First-principles data

rock-salt AlN, -3% isotropic strain within the (001) plane
functional: PET-MAD-S 1.6+D3(BJ) (machine-learned potential)
remark: without LO-TO splitting
highest phonon wavenumber at q = 0 (without LO–TO splitting): 599 cm⁻¹
experiment: AlN (F-43m): highest zone-centre phonon = 646 cm⁻¹ (film, infrared spectroscopic ellipsometry)

Pt2Ni2SiGe3 (space group Pm)
functional: WC
density of states within about 0.2 eV of the Fermi energy: 0.337 states/eV per atom

HfZrSe4 (space group C2/m)
functional: DFT (LDA)
remark: doubtful: the gap is so narrow that the bands may be crossed or inverted
calculated band gap Eg: 0.02 eV

ordered Ta0.5Nb0.5P (space group P-6m2)
functional: PBEsol+SOC
density of states within about 0.2 eV of the Fermi energy: 0.178 states/eV per atom
average band velocity magnitude at EF: 3.161 10⁵ m/s

KHF2 (space group I4/mcm), (110) in-plane biaxial strain of +2.4%, no out-of-plane cell relaxation
functional: DFT (LDA)
strain energy per atom: 2.565 meV atom⁻¹
average in-plane normal stress (+ tensile, − compressive): 2.031 GPa

CaMgSi2O6 diopside, (001) in-plane biaxial strain of +2%, no out-of-plane cell relaxation
functional: DFT (LDA)
CBM effective mass: 0.44 m_0

Zr3GeSi2N8 (space group Pm)
functional: DFT-PBEsol
CBM effective mass: 0.45 m_0

Hf2N2O (space group Cc)
functional: DFT-PBEsol
atomic volume: 12.4 Å3/atom

ordered Hf0.6Ti0.4N (space group R-3m), under uniaxial strain of -2% in the [0001] direction
functional: PET-OMAD-S (machine-learned potential)
strain energy per atom: 3.526 meV atom⁻¹
σ (uniaxial, tension positive): -5.409 GPa

Al2GaNP2 (space group P3m1), pressurized to 3 GPa
functional: r2SCAN0
calculated lowest direct bandgap: 1.173 eV

Ti3IrSi4 (space group Pm)
functional: DFT (LDA)
ΔHf: -0.72 eV/atom

Li2TaAsO6 (space group P4/m)
functional: PET-OMAD-S (machine-learned potential)
remark: without LO-TO splitting
highest phonon wavenumber at q = 0 (without LO–TO splitting): 864 cm⁻¹

Hf8C3N3 (space group C2/m), C2/m order with 33% unlike pairs
functional: BLYP
remark: doubtful: it includes the strain energy of another functional's geometry
ΔHf: -1.13 eV/atom

Co4HfZrSi4 (space group Cmmm), +3% biaxial strain in the (001) plane, other dimensions held
functional: DFT-PBEsol
density of states within about 0.2 eV of the Fermi energy: 0.572 states/eV per atom
strain energy per atom: 33.27 meV atom⁻¹
average in-plane normal stress (+ tensile, − compressive): 12.75 GPa

TaW (space group Cmme), -1% isotropic strain within the (100) plane
functional: PET-OMAD-S (machine-learned potential)
atomic volume: 16.5 Å3/atom

GaAl2BN4 (space group Pm), pressurized to 3 GPa
functional: AM05
calculated band gap Eg: 3.37 eV

ordered Si0.5Ge2.5N4 (space group Pm)
functional: DFT-r2SCAN
calculated band gap Eg: 2.94 eV

MnFe3 (space group P4/mmm), +3% isotropic strain within the (100) plane
functional: DFT-r2SCAN
density of states within about 0.2 eV of the Fermi energy: 0.622 states/eV per atom
average band velocity magnitude at EF: 3.193 10⁵ m/s
spin polarisation near the Fermi level: 21.24 %
maximum local spin moment: 2.617 Bohr magnetons

B2 TaRu (space group Pm-3m)
functional: DFT-PBEsol
atomic volume: 15.5 Å3/atom
experiment: volume = 16.19 Å³/atom (diffraction)

GaSe, 2D sheet, +2.25% equibiaxial in-plane strain
functional: DFT-r2SCAN
strain energy per atom: 8.873 meV atom⁻¹
average in-plane stress (tensile positive): 2.064 N/m

cubic Sr2Si (space group Fm-3m)
functional: SevenNet-l3i5 (machine-learned potential)
ΔHf: -0.33 eV/atom
experiment: Sr2Si (Pnma): formation enthalpy = -119.1 kJ/mol (powder, 298 K, Knudsen effusion mass spectrometry and weight loss)

ZnInAlO4 (space group Imma)
functional: DFT-r2SCAN
distance from O to its farthest first-shell neighbor: 2.158 Å

NaMgSb (space group P4/nmm)
functional: DFT-PBEsol
atomic volume: 27.0 Å3/atom
experiment: volume = 27.57 Å³/atom (diffraction)

TaNb3C2N2 (space group R-3m)
functional: DFT (LDA)
remark: doubtful: it includes the strain energy of another functional's geometry
ΔHf: -1.15 eV/atom